Computed values

With LAK, we obtain for a neutral iron-on-antimony antisite defect in half-Heusler FeSbTa (#216) (24-atom cell) (remark: doubtful: the moment doesn't fit the electron count, so bands are partly filled on this k-mesh) a net spin magnetization integrated over the cell of 3.337 Bohr magnetons and a maximum atom-resolved spin moment of 3.163 Bohr magnetons.

Calculations on a (0 1 0)-oriented surface of orthorhombic HfMoP2 (#44) (5.1 Å film) with PET-MAD-S 1.6 (machine-learned potential) yield a specific surface energy of 2.5 J m-2.

With PBEsol, we obtain for monoclinic LaO14Ta2Y5 (#12) a mh* (harmonic average over directions) of 1.953 mₑ.

With PBE, we obtain for a molybdenum substitutional on tungsten in WC-type NW (1 in 18) a density of states within about 0.4 eV of the Fermi energy of 0.534 states/eV per atom.

With SevenNet-l3i5 (machine-learned potential), we obtain for orthorhombic In2N3Y (#71) a formation energy from the elements of -0.4 eV atom⁻¹.

Calculations on a nickel substitutional on zinc (site 1 of 4) in trigonal MgO3Zn2 (#156) (1 in 12) with PBEsol0 yield a calculated largest energy gap near the Fermi level of 1.848 eV, a calculated occupied-unoccupied gap of 0.109 eV, a net spin magnetization integrated over the cell of 2 Bohr magnetons and a maximum atom-resolved spin moment of 1.741 Bohr magnetons. As measured, MgO3Zn2 (alloy, P63mc) has a band gap of 3.99 eV (film, optical transmission).

With PBE, we obtain for a (0 0 1)-oriented surface of tetragonal F2Sn (#92) (10.6 Å film) a specific surface energy of 0.1 J m-2.

Calculations on a zinc substitutional on palladium in orthorhombic IrPdSi2 (#31) (12.5% Zn) with PBEsol yield a lattice parameter a of 3.518 Å, a b-axis lattice constant of 5.432 Å, a lattice parameter c of 5.999 Å, an average distance from the impurity site to the 10 nearest atoms of 2.636 Å and a ΔV/V (per-atom volumes) of 0.127 %.

Calculations on LaI3 (R-3) with PET-OMat-S+D3(BJ) (machine-learned potential) yield a mean atomic volume of 46 Å³ per atom.

With LAK, we obtain for a (0 0 1)-oriented surface of tetragonal FLi4N (#88) (9.8 Å film) a conduction band minimum below the vacuum level of 1.6 eV.

Calculations on tetragonal MoO6Te (#123) with HSE06@PBE yield a calculated band-gap energy of 2.1 eV.

With HSE06, we obtain for a nanosheet of hexagonal BN (#187) (1 layer) a calculated minimum vertical band gap of 6.062 eV. As measured, BN (hexagonal (layered), P63/mmc) has a smallest direct gap of 6.42 eV (film, 300 K, photocurrent excitation spectroscopy).

Calculations on rocksalt HfN with r2SCAN yield a density of states within about 0.4 eV of the Fermi energy of 0.301 states/eV per atom.

With PBE0@PBE, we obtain for a film, in (100) orientation, of O4PY (about 10 Å thick, with Se for the outermost O) a conduction band minimum below the vacuum level of 1.8 eV.

Calculations on tetragonal GaN4Sc2Y (#139) with PBEsol yield a calculated band-gap energy of 0.4 eV.

Calculations on tetragonal Ag2GdLi (#123) with PET-OMat-S (machine-learned potential) yield a mean atomic volume of 22 Å³ per atom.